Computed values

Mo₅CrN₆ (C2/m), biaxially strained by -3% in the (001) plane / PBEsol / cell volume per atom 9 A^3/atom
In3AlP4 (R3m), +2% biaxial strain in the (0001) plane / PBEsol / cell volume per atom 25 A^3/atom
Ta₂CS (Amm2), biaxially strained by +1.6% in the (001) plane / MACE-MPA-0 (machine-learned potential) / cell volume per atom 14 A^3/atom
BaCo₂CN (Fmmm), biaxially strained by -3% in the (001) plane / PBEsol / cell volume per atom 16 A^3/atom
Ti₂GeO₆ (C2) / PBEsol (remark: doubtful) / cell volume per atom 17 A^3/atom
orthorhombic ZnSiN2 (Pna21), -2% uniaxial strain along [001] / PBEsol / cell volume per atom 10 A^3/atom
MgCdSSe (Pmm2), uniaxial strain ∥ [010]: -1% / PBEsol / cell volume per atom 25 A^3/atom
Nb4ZrN5 (R-3m) / PET-OMat-S (machine-learned potential) / cell volume per atom 11 A^3/atom
CdHg3STe3 (Pmm2), +2.25% uniaxial strain along [100] / Stillinger-Weber (force field) / cell volume per atom 32 A^3/atom
pseudobrookite MgTi₂O₅, biaxially strained by -2% in the (100) plane / rigid-ion Morse (force field) / cell volume per atom 11 A^3/atom [expt.: unstrained MgTi2O5 (Cmcm): volume = 11.37 Å³/atom (diffraction)]
Mn₃AuZn₂ (Cmmm), uniaxial strain ∥ [001]: +1.6% / MACE-MPA-0 (machine-learned potential) / cell volume per atom 15 A^3/atom
Cd₆S₃Se₂Te (Cm), uniaxial strain ∥ [010]: +0.8% / Stillinger-Weber (force field) / cell volume per atom 27 A^3/atom
CdHgSe₂ (P4̄m2), external pressure of 4 GPa / Stillinger-Weber (force field) / cell volume per atom 26 A^3/atom
AuCu3-type YIn3 (Pm-3m) / rSCAN / cell volume per atom 24 A^3/atom [expt.: volume = 24.33 Å³/atom (diffraction)]
SnGe₂N₄ (R3m) / PET-OMAD-S (machine-learned potential) / cell volume per atom 11 A^3/atom
Ni3Cu3Sn2 (R3m), at 20 GPa / PBEsol / cell volume per atom 12 A^3/atom
TiCrN2 (Pmm2) / PBEsol / cell volume per atom 9 A^3/atom
In₄PAs₃ (I4̄2m) / PET-OMat-S (machine-learned potential) / cell volume per atom 29 A^3/atom
LiInTe2 (P3m1) / PET-MAD-S 1.6 (machine-learned potential) / cell volume per atom 33 A^3/atom
gamma-Ca₂SiO₄, biaxially strained by +1% in the (100) plane / PBEsol / cell volume per atom 14 A^3/atom [expt.: unstrained Ca2SiO4 (Pnma): volume = 13.72 Å³/atom (diffraction)]
γ-TiAl, external pressure of 9 GPa / PBEsol / cell volume per atom 15 A^3/atom
Au₂AgSn₂ (P3m1) / RPBE / cell volume per atom 24 A^3/atom
HfSiO₄ (I4₁md) / PBE / cell volume per atom 10 A^3/atom [expt.: HfSiO4 (I41/amd): volume = 10.73 Å³/atom (diffraction)]
Sr₂TiSnO₆ (I4/m) / PBE+U / cell volume per atom 13 A^3/atom
LiFeNbO₄ (P4₃22) / PBE+U / cell volume per atom 12 A^3/atom
α-Fe₂O₃ (R3̄c), biaxially strained by +4.5% in the (0001) plane / MACE-MPA-0 (machine-learned potential) / cell volume per atom 11 A^3/atom [expt.: unstrained Fe2O3 (R-3c): volume = 10.06 Å³/atom (diffraction)]
La₃YO₆ (P3m1) / SevenNet-0 (machine-learned potential) / cell volume per atom 16 A^3/atom
NaCuO (I4/mmm) / PBEsol / cell volume per atom 15 A^3/atom [expt.: volume = 15.27 Å³/atom (diffraction)]
2H-WSe₂, uniaxial strain ∥ [11̄00]: -1% / SevenNet-l3i5+D3(BJ) (machine-learned potential) / cell volume per atom 20 A^3/atom [expt.: unstrained WSe2 (P63/mmc): volume = 20.15 Å³/atom (diffraction)]
A-type Y₂O₃ / PBE / cell volume per atom 14 A^3/atom [expt.: Y2O3 (Ia-3): volume = 15.07 Å³/atom (298 K, diffraction)]
In5PAs4 (I-4m2) / PET-OMat-S (machine-learned potential) / cell volume per atom 29 A^3/atom
Ni₃GeSi₂ (Pm), uniaxial strain ∥ [001]: +2% / PBEsol / cell volume per atom 12 A^3/atom